With GGA-PBEsol, we obtain for Fe2CoB2 in Immm (at 10 GPa) a unit-cell edge length a of 2.992 Å, a cell parameter along the b axis of 4.283 Å, a c lattice constant of 6.296 Å, a density of 7.912 g/cc, a nearest-neighbor distance averaged over all atoms of 1.940 Å and a shortest Fe–neighbor distance in the first coordination shell of 2.130 Å.
With r²SCAN+rVV10, we obtain for HCl in Fm-3m (at 1.5 GPa) a unit-cell edge length a of 4.466 Å, a density of 2.718 g/cc and a nearest-neighbor distance averaged over all atoms of 2.233 Å. Measurements on HCl (cubic, Fm-3m) at ambient pressure find a density of 1.48 g/cm³ (98.36 K).
Calculations on VSc2AsO8 in I-4 with HSE yield a unit-cell edge length a of 4.830 Å, a c lattice constant of 10.68 Å, a density of 4.583 g/cc, a nearest-neighbor distance averaged over all atoms of 1.790 Å, a shortest Sc–neighbor distance in the first coordination shell of 2.174 Å and a longest Sc–neighbour distance in the first coordination sphere of 2.296 Å.
With r²SCAN, we obtain for CuLaMg in C2/m (at 2 GPa) a unit-cell edge length a of 12.20 Å, a cell parameter along the b axis of 4.416 Å, a c lattice constant of 5.344 Å, a density of 5.327 g/cc, a nearest-neighbor distance averaged over all atoms of 2.718 Å and a Cu-site bond length averaged over the 9 nearest neighbours of 2.833 Å.
With r²SCAN, we obtain for ilmenite TiNiO3 in R-3 (at 4 GPa) a unit-cell edge length a of 5.005 Å, a c lattice constant of 13.61 Å, a density of 5.218 g/cc, a nearest-neighbor distance averaged over all atoms of 1.898 Å, a shortest O–neighbor distance in the first coordination shell of 1.868 Å and a longest O–neighbour distance in the first coordination sphere of 2.086 Å. Experimentally, TiNiO3 (hexagonal, R-3) at ambient pressure has a density of 5 g/cm³ (298 K). Experimentally, TiNiO3 (ilmenite, R-3) at ambient pressure has a = 5.044, c = 13.819 Å.
With GGA-PBEsol, we obtain for SnMn3 in P6_3/mmc a unit-cell edge length a of 5.368 Å, a c lattice constant of 4.248 Å, a density of 8.883 g/cc, a nearest-neighbor distance averaged over all atoms of 2.494 Å, a shortest Sn–neighbor distance in the first coordination shell of 2.688 Å and a longest Sn–neighbour distance in the first coordination sphere of 2.718 Å.
With r²SCAN, we obtain for Ga2Si2O7 in C2/m a unit-cell edge length a of 6.263 Å, a cell parameter along the b axis of 8.101 Å, a c lattice constant of 4.669 Å, a density of 4.459 g/cc, a nearest-neighbor distance averaged over all atoms of 1.676 Å and a ∠(a, c) of the conventional cell of 104.7 deg.
With r²SCAN, we obtain for CrMoSb4 in Cm (-1.2% biaxial strain in the (001) plane) a unit-cell edge length a of 10.00 Å, a cell parameter along the b axis of 3.667 Å, a c lattice constant of 8.177 Å, a density of 8.171 g/cc, a nearest-neighbor distance averaged over all atoms of 2.783 Å and a shortest Cr–neighbor distance in the first coordination shell of 2.721 Å.
Calculations on CuAgS in Cmcm (-2% biaxial strain in the (001) plane) with r²SCAN yield a unit-cell edge length a of 3.857 Å, a cell parameter along the b axis of 6.630 Å, a c lattice constant of 8.422 Å, a density of 6.275 g/cc, a nearest-neighbor distance averaged over all atoms of 2.291 Å and a shortest S–neighbor distance in the first coordination shell of 2.212 Å. Experiment gives CuAgS (Cmcm) a = 4.06, b = 6.66, c = 7.99 Å (diffraction, on the paper's own axes). Experiment gives unstrained CuAgS (stromeyerite, Cmcm) a density of 6.194 g/cm³ (X-ray density).
With r²SCAN, we obtain for Sn3CGe2 in Imm2 (at 6 GPa) a unit-cell edge length a of 3.953 Å, a cell parameter along the b axis of 11.99 Å, a c lattice constant of 5.635 Å, a density of 6.383 g/cc, a nearest-neighbor distance averaged over all atoms of 2.311 Å and a mean distance between the Sn site and its first-shell neighbors of 2.218 Å.
Calculations on Ag3Ti4 in I4/mmm with r²SCAN yield a unit-cell edge length a of 2.917 Å, a c lattice constant of 28.20 Å, a density of 7.130 g/cc and a nearest-neighbor distance averaged over all atoms of 2.845 Å.
Calculations on Ti4Sn3SrO12 in Amm2 (at 12 GPa) with r²SCAN yield a unit-cell edge length a of 7.661 Å, a cell parameter along the b axis of 7.626 Å, a c lattice constant of 7.939 Å, a density of 5.923 g/cc, a nearest-neighbor distance averaged over all atoms of 1.960 Å and a shortest Sn–neighbor distance in the first coordination shell of 2.261 Å.
Calculations on RhLiCs2F6 in P-3m1 (+1% uniaxial strain along [11-20]) with GGA-PBEsol yield a unit-cell edge length a of 6.167 Å, a c lattice constant of 5.137 Å, a density of 4.773 g/cc, a nearest-neighbor distance averaged over all atoms of 2.208 Å, a shortest Rh–neighbor distance in the first coordination shell of 1.981 Å and a longest Rh–neighbour distance in the first coordination sphere of 1.981 Å.
Calculations on SnCdTeSe in P4/mmm (at 2 GPa) with r²SCAN yield a unit-cell edge length a of 4.264 Å, a c lattice constant of 5.868 Å, a density of 6.813 g/cc, a nearest-neighbor distance averaged over all atoms of 2.934 Å, a shortest Cd–neighbor distance in the first coordination shell of 2.934 Å and a longest Cd–neighbour distance in the first coordination sphere of 3.015 Å.
With r²SCAN, we obtain for InZn3Ca in I4mm (+1% biaxial strain in the (100) plane) a unit-cell edge length a of 4.285 Å, a c lattice constant of 11.37 Å, a density of 5.587 g/cc, a nearest-neighbor distance averaged over all atoms of 2.694 Å, a shortest Zn–neighbor distance in the first coordination shell of 2.524 Å and a longest Zn–neighbour distance in the first coordination sphere of 3.061 Å.
Calculations on SnIn7Ba2 in P-4m2 (-1% uniaxial strain along [110]) with r²SCAN yield a unit-cell edge length a of 5.060 Å, a c lattice constant of 11.91 Å, a density of 6.518 g/cc, a nearest-neighbor distance averaged over all atoms of 3.087 Å, a shortest Sn–neighbor distance in the first coordination shell of 2.976 Å and a longest Sn–neighbour distance in the first coordination sphere of 2.976 Å.
With HSE, we obtain for ordered Hf0.75Ti0.25O2 in R-3m (at 4 GPa) a unit-cell edge length a of 3.508 Å, a c lattice constant of 34.01 Å, a density of 9.776 g/cc, a nearest-neighbor distance averaged over all atoms of 2.109 Å, a shortest O–neighbor distance in the first coordination shell of 2.014 Å and a longest O–neighbour distance in the first coordination sphere of 2.463 Å.
With HSE, we obtain for ordered CsZn1.5Cd2.5PAs2 in Fmm2 a unit-cell edge length a of 8.715 Å, a cell parameter along the b axis of 8.836 Å, a c lattice constant of 21.61 Å, a density of 5.532 g/cc and a nearest-neighbor distance averaged over all atoms of 2.755 Å.
With r²SCAN, we obtain for RhZnF6 in R-3 a unit-cell edge length a of 4.960 Å, a c lattice constant of 13.71 Å, a density of 4.816 g/cc and a nearest-neighbor distance averaged over all atoms of 1.935 Å.
Calculations on NiPtF2 in R-3m with r²SCAN+rVV10 yield a unit-cell edge length a of 2.748 Å, a c lattice constant of 25.83 Å, a density of 8.601 g/cc, a nearest-neighbor distance averaged over all atoms of 2.158 Å, a shortest F–neighbor distance in the first coordination shell of 1.961 Å and a longest F–neighbour distance in the first coordination sphere of 1.961 Å.
Calculations on ordered AgTaSe2.5S0.5 in Cm (-1% uniaxial strain along [010]) with r²SCAN yield a unit-cell edge length a of 14.77 Å, a cell parameter along the b axis of 3.481 Å, a c lattice constant of 8.120 Å, a density of 7.992 g/cc, a nearest-neighbor distance averaged over all atoms of 2.581 Å and a shortest S–neighbor distance in the first coordination shell of 2.535 Å.
Calculations on ordered Al0.625Ga0.375As0.75Sb0.25 in Cm with r²SCAN yield a unit-cell edge length a of 13.47 Å, a cell parameter along the b axis of 8.176 Å, a c lattice constant of 9.775 Å, a density of 4.412 g/cc, a nearest-neighbor distance averaged over all atoms of 2.479 Å and a ∠(a, c) of the conventional cell of 133.5 deg.
Calculations on AlTi2N in P6_3/mmc with r²SCAN yield a unit-cell edge length a of 2.981 Å, a c lattice constant of 13.61 Å, a density of 4.334 g/cc, a nearest-neighbor distance averaged over all atoms of 2.266 Å, a shortest Ti–neighbor distance in the first coordination shell of 2.081 Å and a longest Ti–neighbour distance in the first coordination sphere of 2.081 Å. When it is measured, a = 2.999, c = 13.65 Å and the density is 4.31 g/cm³ (H phase, 298 K, from X-ray lattice parameters).
With r²SCAN, we obtain for Ge7S2SeTe4 in R3m a unit-cell edge length a of 4.038 Å, a c lattice constant of 75.03 Å, a density of 5.465 g/cc, a nearest-neighbor distance averaged over all atoms of 2.705 Å, a shortest Ge–neighbor distance in the first coordination shell of 2.576 Å and a longest Ge–neighbour distance in the first coordination sphere of 3.277 Å.